Simulation summary

[hybrid DFT (HSE06)] BaCu₂GeS₄ in P3₁21, at a pressure of 2 GPa: calculated energy band gap = 2.48 eV; vs experiment: BaCu2GeS4 (P3121) at ambient pressure: band gap 2.49 eV (UV-vis diffuse reflectance)
[DFT (LDA)] SnSeTe in P3̄m1, in the unit cell of TiSeTe: calculated energy band gap = 0.00 eV
[rev-vdW-DF2] 3R-tantalum(IV) selenide in R3m, shear strain of +3% between the [11̄00] and [112̄0] directions: calculated energy band gap = 0.00 eV; vs experiment: unstrained TaSe2 (R3m): band gap 0 eV (a metal, no gap)
[HISS] LaInSe₂ in Pmn2₁: calculated energy band gap = 1.84 eV